LaRhGe3 (I4mm): theory against experiment

Highest zone-center phonon (calculated without LO-TO splitting): calculated: DFT-PBEsol 266 cm⁻¹; PET-OMAD-S (machine-learned potential) 259.4 cm⁻¹; DFT-r2SCAN 254.6 cm⁻¹; DFT-HSE06 261.8 cm⁻¹ | lab: 267.1 cm⁻¹ (body-centred tetragonal, non-centrosymmetric, single crystal, 10 K, Raman scattering)
Electron-phonon coupling: calculated: DFT-PBEsol 0.335; DFT-r2SCAN 0.37 | lab: 0.34 (body-centred tetragonal, non-centrosymmetric, single crystal, by McMillan's formula, specific heat with McMillan inversion)
Debye temperature: calculated: DFT-r2SCAN 316 K | lab: 296 K (tetragonal BaNiSn3-type, calorimetric, heat capacity); 341 K (body-centred tetragonal, non-centrosymmetric, single crystal, calorimetric, specific heat)
Lattice constant a: calculated: DFT-PBEsol 4.399 Å; DFT-r2SCAN 4.437 Å; DFT-PBE 4.461 Å | lab: 4.42 Å (300 K, neutron powder diffraction); 4.423 Å (single crystal, 300 K, single-crystal X-ray diffraction); 4.419 Å (body-centred tetragonal, non-centrosymmetric, 300 K, powder XRD)